Simulation summary

AlInN2 (space group C2/m) was studied in PBEsol, where its density equals 6.628 g/cm³, its mean distance to the nearest neighbour equals 2.109 Å, its lattice constant a equals 16.11 Å, its lattice constant b equals 3.092 Å, its lattice constant c equals 5.439 Å and its β of the conventional cell equals 109.6 °. TaGe₂Sb (space group P3m1) was studied in r²SCAN+D3(BJ), where its density equals 7.639 g/cm³, its mean distance to the nearest neighbour equals 2.658 Å, its lattice constant a equals 4.054 Å, its lattice constant c equals 20.53 Å and its mean distance from the Ta site to its first shell of neighbours equals 2.728 Å. Within PBEsol, Ge₃C₅ (space group P-43m) is found to have a density of 5.653 g/cm³, a mean distance to the nearest neighbour of 1.770 Å, a lattice constant a of 4.338 Å and a mean distance from the C site to its 4 nearest neighbours of 1.840 Å. Within PBE, GaScBN3 (space group P3m1) is found to have a density of 4.317 g/cm³, a mean distance to the nearest neighbour of 1.792 Å, a lattice constant a of 3.111 Å, a lattice constant c of 7.688 Å and a mean distance from the Sc site to its 4 nearest neighbours of 2.036 Å. SnMgSi₂O₇ (space group C2) was studied in PBE, where its density equals 4.043 g/cm³, its mean distance to the nearest neighbour equals 1.716 Å, its lattice constant a equals 6.562 Å, its lattice constant b equals 8.477 Å, its lattice constant c equals 4.727 Å and its β of the conventional cell equals 103.6 °. Cd₆SeS₂Te₃ (space group P31m) was studied in PBE, where its density equals 5.304 g/cm³, its mean distance to the nearest neighbour equals 2.657 Å, its lattice constant a equals 7.712 Å, its lattice constant c equals 7.296 Å and its mean distance from the Cd site to its 4 nearest neighbours equals 2.734 Å. rock-salt PbSe (space group Fm-3m) was studied in PBE, where its density equals 7.927 g/cm³, its mean distance to the nearest neighbour equals 3.106 Å, its lattice constant a equals 6.213 Å and its mean distance from the Se site to its 6 nearest neighbours equals 3.106 Å. When PbSe (Fm-3m) is measured, the density is 8.1 g/cm³ (300 K) and a = 6.124 Å (298 K). NaAg4Bi2 (space group R-3m) was studied in PBEsol, where its density equals 9.121 g/cm³, its mean distance to the nearest neighbour equals 2.907 Å, its lattice constant a equals 4.718 Å, its lattice constant c equals 24.72 Å and its mean distance from the Bi site to its 10 nearest neighbours equals 3.094 Å. Within PBEsol, iron cobalt palladium boride (Fe₂CoPdB₂) (space group Pma2) is found to have a density of 8.795 g/cm³, a mean distance to the nearest neighbour of 2.146 Å, a lattice constant a of 4.359 Å, a lattice constant b of 5.096 Å, a lattice constant c of 5.077 Å and a mean distance from the Pd site to its 15 nearest neighbours of 2.564 Å. pyrochlore La2Ti2O7 (space group Fd-3m) (-1.5% uniaxial strain along [110]) was studied in PBE, where its density equals 5.637 g/cm³, its mean distance to the nearest neighbour equals 2.067 Å, its shortest distance from Ti to its first shell of neighbours equals 1.978 Å, its longest distance from Ti to its first shell of neighbours equals 2.011 Å and its mean transverse strain equals 0.430 %. In the lab, unstrained La2Ti2O7 (monoclinic layered perovskite, P21) shows a density of 5.78 g/cm³ (theoretical density from unit cell). cubic lanthanum titanium trioxide was studied in r2SCAN, where its density equals 6.393 g/cm³, its mean distance to the nearest neighbour equals 2.131 Å, its lattice constant a equals 3.936 Å and its mean distance from the La site to its 3 nearest neighbours equals 2.783 Å. Experimentally, it has a = 3.92 Å (diffraction). Within PBE, lead hafnium zirconium oxide (Pb₂HfZrO₆) (space group P4/mmm) is found to have a density of 8.893 g/cm³, a mean distance to the nearest neighbour of 2.258 Å, a lattice constant a of 4.176 Å, a lattice constant c of 8.353 Å and a mean distance from the Pb site to its 12 nearest neighbours of 2.953 Å. ordered Cd₀.₅Zn₀.₅S (space group F-43m) was studied in r2SCAN, where its density equals 4.481 g/cm³, its mean distance to the nearest neighbour equals 2.402 Å and its lattice constant a equals 11.28 Å. Within LDA, barium lanthanum titanium oxide (BaLaTi₂O₆) (space group Fm-3m) is found to have a density of 6.536 g/cm³, a mean distance to the nearest neighbour of 2.113 Å, a lattice constant a of 7.806 Å and a mean distance from the Ti site to its 6 nearest neighbours of 1.951 Å. Within PBEsol, GeHf5N8 (space group F-43m) is found to have a density of 10.25 g/cm³, a mean distance to the nearest neighbour of 2.038 Å, a lattice constant a of 8.872 Å and a mean distance from the Hf site to its first shell of neighbours of 2.158 Å. La4N2O3 (space group Pnnm) was studied in PBE, where its density equals 6.579 g/cm³, its mean distance to the nearest neighbour equals 2.409 Å, its lattice constant a equals 5.918 Å, its lattice constant b equals 14.55 Å, its lattice constant c equals 3.703 Å and its mean distance from the O site to its first shell of neighbours equals 2.645 Å.